Crystal	Symmetry	Functional	Volume per atom [A^3/atom]	measured
HfCd$_2$O$_4$	#55	r2SCAN	12.9	-
cubic Laves phase Zn$_2$Mg	-	PBE	16.2	Zn2Mg (P63/mmc): volume = 16.23 Å³/atom (diffraction)